How well do first-principles methods describe RbNp(SO4)2 (P21/c)?

### Volume
| source | value | notes |
|---|---|---|
| r2SCAN meta-GGA | 14.43 Å³/atom | calculated |
| r2SCAN+U | 14.46 Å³/atom | calculated |
| experiment | 14.26 Å³/atom | 296 K, diffraction |